DFT results

crystal & space group & system & experiment & functional & remark & result \\
\hline
Cd$_{4}$SrO$_{5}$ & I4/m & - & - & AM05 & - & directionally averaged hole effective mass (harmonic mean) 1.227 mₑ \\
ordered CsO$_{4}$I$_{0.5}$Br$_{0.5}$ & I$\bar{4}$m2 & - & - & r²SCAN & - & atomic volume 21 A^3/atom \\
SnBi3 & Pmm2 & - & - & PBEsol & without LO-TO splitting & highest optical phonon frequency at Γ 91 cm⁻¹ \\
ramsdellite TiO2 & Pnma & +1.2% biaxial strain in the (100) plane & - & r²SCAN & - & maximum distance from O to its first-shell neighbors 2.091 Å; out-of-plane strain normal to (100) -0.903 % \\
B1 titanium carbide & - & ε_[001] = +1.5%, uniaxial & - & PBEsol & - & average DOS within approximately ±0.2 eV of the Fermi level 0.150 states/eV per atom; polarization-averaged intraband plasma energy 3.594 eV; basal-plane Drude plasma energy ħω_p 3.594 eV; unscreened plasma frequency along c 3.594 eV; orientation-averaged ρλ product 23.37 10⁻¹⁶ Ω m²; (ρλ)_ab 23.45 10⁻¹⁶ Ω m² \\
Mg$_{3}$Zn$_{4}$Te$_{7}$ & R3m & - & - & LDA & - & calculated energy gap 1.3 eV \\
B19 WIr & Pmma & +1.5% biaxial strain in the (100) plane, other dimensions held & - & r²SCAN & without LO-TO splitting & highest optical phonon frequency at Γ 170 cm⁻¹ \\
ordered Ta$_{1.5}$Nb$_{0.5}$Mn & Fmm2 & - & - & MACE-MPA-0 (machine-learned potential) & - & polycrystalline shear wave velocity 2.077 km s⁻¹; θ$_{D}$ from elastic constants 276.9 K \\
BaAu$_{2}$InS$_{4}$ & I222 & - & - & PET-OMat-S (machine-learned potential) & without LO-TO splitting & highest optical phonon frequency at Γ 309 cm⁻¹ \\
ordered AlP$_{0.8}$As$_{0.2}$ & I$\bar{4}$ & - & - & mBJ & - & calculated energy gap 2.3 eV \\
ordered Mg$_{0.25}$Cd$_{0.75}$S & R3m & - & - & PET-MAD-S 1.6 (machine-learned potential) & - & atomic volume 25 A^3/atom \\
Zr$_{3}$Ni & P4/mmm & - & - & PBEsol & - & bulk modulus B$_{0}$ 120 GPa \\
β-WB & Cmcm & - & Young's modulus = 608 GPa (β, orthorhombic Bf CrB-type) & PBEsol & - & average DOS within approximately ±0.2 eV of the Fermi level 0.398 states/eV per atom; average Fermi velocity 6.698 10⁵ m/s; Voigt–Reuss–Hill shear modulus 204.6 GPa; Hill-averaged Young's modulus 516.2 GPa; ν$_{VRH}$ 0.262; polycrystalline longitudinal sound velocity 6.351 km s⁻¹ \\
magnesium antimonate (MgSb$_{2}$O$_{6}$) & C2/m & - & MgSb2O6 (P42/mnm): volume = 10.97 Å³/atom (diffraction) & LDA & - & atomic volume 12 A^3/atom \\
Na2AgAsTe4 & I-4 & - & - & HSE06 & - & formation energy -0.4 eV atom⁻¹ \\
ordered Mo$_{0.4}$W$_{0.6}$C & Amm2 & - & - & HSE06 & - & average DOS within approximately ±0.2 eV of the Fermi level 0.120 states/eV per atom \\
InGa$_{5}$Bi$_{6}$ & P3m1 & - & - & PBEsol & - & frequency of the lowest Γ-point optical mode (negative values denote imaginary frequencies) 17.69 cm⁻¹ \\
MoMnIrNi & Pmmm & - & - & MACE-MPA-0 (machine-learned potential) & - & Voigt–Reuss–Hill shear modulus 123.9 GPa; Hill-averaged Young's modulus 316.8 GPa; ν$_{VRH}$ 0.278; polycrystalline longitudinal sound velocity 5.643 km s⁻¹; polycrystalline shear wave velocity 3.127 km s⁻¹; θ$_{D}$ from elastic constants 439.2 K \\
Ag2Cu & P63/mmc & on the lattice of Pt2Cu & - & r²SCAN & - & ρ(300 K) 2 μΩ·cm \\
ordered InP$_{0.5}$As$_{0.5}$ & P3m1 & (0001) in-plane biaxial strain of -2.4% & - & GFN1-xTB (tight binding) & - & frequency of the lowest Γ-point optical mode (negative values denote imaginary frequencies) 14.72 cm⁻¹ \\
Na2PtI2Br4 & P-1 & - & - & rVV10 & - & Voigt–Reuss–Hill shear modulus 7.65 GPa; Hill-averaged Young's modulus 20.11 GPa; frequency of the highest optical mode at Γ in the computed cell 205.4 cm⁻¹; enthalpy of mixing ΔH$_{mix}$ from the R$\bar{3}$ end members Na$_{2}$PtI$_{6}$ and Na$_{2}$PtBr$_{6}$ 5.424 meV per atom; ν$_{VRH}$ 0.314 \\
Ta$_{2}$Mo & P4/mmm & - & - & BEEF-vdW & - & average DOS within approximately ±0.4 eV of the Fermi level 0.987 states/eV per atom \\
Mg$_{4}$MnSe$_{2}$Te$_{3}$ & Imm2 & - & - & LDA & not the ground state & maximum local spin moment 4.213 μ_B \\
carbon dioxide (CO$_{2}$) & P4$_{2}$/mnm & - & CO2 (Pa-3): volume = 14.82 Å³/atom (150 K, diffraction) & PBEsol+D3(BJ) & - & atomic volume 13 A^3/atom \\